First-principles data

beta-LiAl (space group Fd-3m) by PET-OMat-S (machine-learned potential) -> atomic volume 16 Å3/atom
YLuSc2O6 (space group R3) by MACE-MPA-0 (machine-learned potential) -> atomic volume 13 Å3/atom
GaMoSi (space group P3212) by PET-OMAD-S (machine-learned potential) -> atomic volume 14 Å3/atom
InGa2N3 (space group Cmc21) by PET-OMat-S (machine-learned potential) -> atomic volume 13 Å3/atom
Si4VW (space group Cmmm) by DFT-PBEsol -> atomic volume 13 Å3/atom
Ba2ClP (space group R-3m) by DFT (r2SCAN) -> atomic volume 35 Å3/atom [lab value: volume 35.15 Å³/atom (diffraction)]
ordered SrClBr0.5I0.5 (space group R3m) by revPBE+D3 -> atomic volume 35 Å3/atom
CsCl-type AgLi (space group Pm-3m) by AM05 -> atomic volume 15 Å3/atom [lab value: volume 15.90 Å³/atom (diffraction)]
orthorhombic GeSe by rVV10 -> atomic volume 25 Å3/atom [lab value: volume 22.57 Å³/atom (diffraction)]
KNaSe (space group F-43m) by SevenNet-0 (machine-learned potential) -> atomic volume 33 Å3/atom [lab value: KNaSe (Pnma): volume 28.00 Å³/atom (diffraction)]
GeS2Sb2Te2 (space group R3m) by rev-vdW-DF2 -> atomic volume 27 Å3/atom
clausthalite (PbSe) by DFT-PBEsol -> atomic volume 28 Å3/atom [lab value: volume 28.45 Å³/atom (120 K, diffraction)]
YNbO4 (space group P21) by DFT-PBE -> atomic volume 12 Å3/atom [lab value: YNbO4 (C2/c): volume 12.22 Å³/atom (diffraction)]
ordered Sn0.25Si0.75 (space group P3) by DFT-PBE -> atomic volume 24 Å3/atom
ordered Ba3Si0.5Ge0.5O5 (space group I-42m) by DFT-PBEsol -> atomic volume 17 Å3/atom
L10 FeNi by PET-OMat-S (machine-learned potential) -> atomic volume 11 Å3/atom [lab value: volume 11.49 Å³/atom (diffraction)]